DFT results

1. Ru2Co2PdNi3 (space group Pmm2), on the lattice of Fe2Co2PdNi3: WC DOS within ~0.2 eV of E<sub>F</sub> 1.541 states/eV per atom, degree of spin polarisation around E<sub>F</sub> -10.48 %, maximum local spin moment 1.272 μ_B
2. M'-type yttrium tantalate, P2/c before relaxation: DFT (LDA) calculated smallest direct gap 4.323 eV [experimental value: YTaO4 (C2/c): band gap = 5.0 eV (transmittance)]
3. AlPN2, sheet, +0.8% biaxial strain in its plane: hybrid DFT (HSE06) electron affinity χ 4.03 eV
4. NbSnTe4, sheet: DFT (r2SCAN) DOS within ~0.2 eV of E<sub>F</sub> 0.298 states/eV per atom
5. CuAu-ordered In<sub>0.5</sub>Ga<sub>0.5</sub>P (space group P-4m2): PET-OMat-S (machine-learned potential) isotropic shear modulus μ (Hill approximation) 37.22 GPa, isotropic Young's modulus in the Voigt–Reuss–Hill (VRH) scheme 94.21 GPa, elastic constant C<sub>11</sub> 123.1 GPa, elastic constant C<sub>12</sub> 27.20 GPa, elastic constant C<sub>13</sub> 49.80 GPa, elastic constant C<sub>33</sub> 103.5 GPa
6. barium zirconium sulfide (BaZrS<sub>3</sub>) (space group P3m1): optB88-vdW calculated smallest direct gap 1.407 eV [experimental value: BaZrS3 (distorted perovskite, Pnma): band gap = 1.7 eV (powder, photoluminescence and diffuse reflectance)]
7. bcc Fe (space group Im-3m), started as bcc: DFT (PBE) ν<sub>H</sub> 0.308, longitudinal sound speed in the polycrystalline material 6.041 km/s, aggregate shear-wave velocity V<sub>S</sub> 3.182 km/s, θ<sub>D</sub> from the mean sound velocity 471.4 K [experimental value: Poisson's ratio = 0.3 (298 K), longitudinal speed of sound = 5.96 km/s (bulk (plate) velocity), transverse speed of sound = 3.22 km/s (soft iron), Debye temperature = 453 K (calorimetric, fitted to heat capacity curve)]
8. ordered Ge<sub>0.875</sub>Si<sub>0.125</sub>C (space group P3m1): rev-vdW-DF2 DOS within ~0.4 eV of E<sub>F</sub> 0.171 states/eV per atom
9. ordered Ga<sub>0.875</sub>Al<sub>0.125</sub>Sb (space group Pmm2), (001) biaxial strain, ε = -0.8%: DFT (LDA) energy difference ΔE with respect to the unstrained lattice 1.033 meV atom⁻¹, average in-plane normal stress (+ tensile, − compressive) -0.764 GPa
10. ordered In<sub>0.25</sub>Al<sub>0.75</sub>As (space group Amm2), keeping the GaAl<sub>3</sub>As<sub>4</sub> lattice: HSE06@PBE calculated VBM–CBM gap 1.80 eV
11. VWC<sub>2</sub> (space group Pmm2): LAK volume per atom 10.1 Å³ per atom
12. ordered SnS<sub>0.75</sub>Se<sub>0.5</sub>Te<sub>0.75</sub> (space group Pm), -2.4% strain applied along the [010] axis: PBE+D3(BJ) a 6.721 Å, unit-cell edge length b 3.767 Å, unit cell dimension c 12.48 Å, D<sub>calc</sub> 5.840 g/cm³, mean distance to the closest neighbouring atom 2.729 Å, shortest Te nearest-neighbour distance 2.908 Å
13. HfTi<sub>3</sub>AlN<sub>3</sub> (space group P-3m1), -1% strain applied along the [0001] axis: DFT (PBE) volume per atom 12.0 Å³ per atom
14. Mn<sub>2</sub>FePt (space group P4/mmm), keeping the Mn<sub>2</sub>FeNi lattice: DFT (PBE) (remark: doubtful) net magnetic moment μ 1.78 μ_B/atom
15. cesium bromide (CsBr) (space group Pm-3m), keeping the TlBr lattice: DFT (PBE) calculated VBM–CBM gap 4.62 eV [experimental value: unstrained CsBr (CsCl type, Pm-3m): band gap = 7.3 eV (mostly low-temperature values)]
16. Li<sub>2</sub>MgMn<sub>3</sub>O<sub>8</sub> (space group R-3m): DFT (PBEsol) maximum local spin moment 2.739 μ_B [experimental value: Li2MgMn3O8 (cation-ordered cubic spinel, P4332): ordered moment = 3 μB (powder, for Mn, 1.8 K, SQUID magnetisation isotherm up to 7 T)]